Ca$_{2}$ScSbO$_{6}$ in #225
functional: r2SCAN+rVV10
energy of formation: -2.90 eV/atom

CrSeCl in Pmma
functional: r2SCAN+rVV10
energy of formation: -1.13 eV/atom

wurtzite-derived Zn$_{3}$MoN$_{4}$
functional: DFT-r2SCAN
energy of formation: -0.34 eV/atom

ZnAs$_{2}$N$_{4}$ in #227
functional: DFT-r2SCAN
energy of formation: 0.30 eV/atom

BaPdP in #187
functional: DFT-r2SCAN
energy of formation: -1.07 eV/atom

SrNiSb in #62
functional: DFT-r2SCAN
energy of formation: -0.65 eV/atom

Cu$_{5}$AuTa$_{2}$Se$_{8}$ in #111
functional: r2SCAN+rVV10
energy of formation: -0.53 eV/atom

CsSnF$_{3}$ (cesium trifluorostannate) in #63
functional: r2SCAN+rVV10
energy of formation: -2.73 eV/atom

AcBiOS$_{2}$ in #12
functional: rev-vdW-DF2
energy of formation: -1.85 eV/atom

BiTeI (bismuth tellurium iodide) in #216
functional: r2SCAN+rVV10
energy of formation: -0.39 eV/atom
measured: BiTeI (P3m1): formation enthalpy = -82.58 kJ/mol (298 K, EMF data of Aliev and Babanly 2008)

TiTc$_{2}$Sb in #225
functional: DFT-r2SCAN
energy of formation: -0.41 eV/atom

Cd$_{2}$SnSe$_{4}$ in #111
functional: r2SCAN+rVV10
energy of formation: -0.58 eV/atom

RbCuSe in #63
functional: r2SCAN+rVV10
energy of formation: -0.79 eV/atom

HfTiCF$_{2}$ in #156
functional: r2SCAN+rVV10
energy of formation: -2.40 eV/atom

Li2PrIBr2 in R3m
functional: r2SCAN+rVV10
energy of formation: -1.50 eV/atom

CaRu$_{2}$Al$_{2}$B in #123
functional: DFT-r2SCAN
energy of formation: -0.55 eV/atom